Simulation summary

[PBEsol] Cl6 K2 Li1 Tl1 (Fm3̄m): volume = 26 Å³ per atom
[MACE-MPA-0 (machine-learned potential)] Ba2 S1 Se3 (P1): volume = 33 Å³ per atom
[r2SCAN+D3(BJ)] S1 Se1 Zr1 (P2₁/m): volume = 24 Å³ per atom
[PBEsol] La4 N2 S2 Se1 (C2/m): volume = 25 Å³ per atom
[optPBE-vdW] Ba3 Hf3 P4 Sb2 (P1̄): volume = 27 Å³ per atom
[vdW-DF-cx] TaGeSb (P4/nmm): volume = 19 Å³ per atom
[HSE12s] Ga4BP4Sb (R3m), at 12 GPa: volume = 18 Å³ per atom
[PET-OMAD-S (machine-learned potential)] O6 Pb1 Sr1 Te1 (P312): volume = 16 Å³ per atom
[PET-OMat-S+D3(BJ) (machine-learned potential)] pseudobrookite MgTi₂O₅: volume = 11 Å³ per atom [experimental value: volume 11.37 Å³/atom (diffraction)]
[r2SCAN] Al3 As2 In1 N2 (P3m1), under biaxial strain of +0.5% in the (112̄0) plane: volume = 18 Å³ per atom
[PBEsol] ZrWN2 (P-6): volume = 12 Å³ per atom
[PBEsol] Ca1 Te1 (P6₃/mmc), P = 1.5 GPa, initial structure: wurtzite: volume = 37 Å³ per atom [experimental value: Ca1 Te1 (Fm-3m) at ambient pressure: volume 31.93 Å³/atom (diffraction)]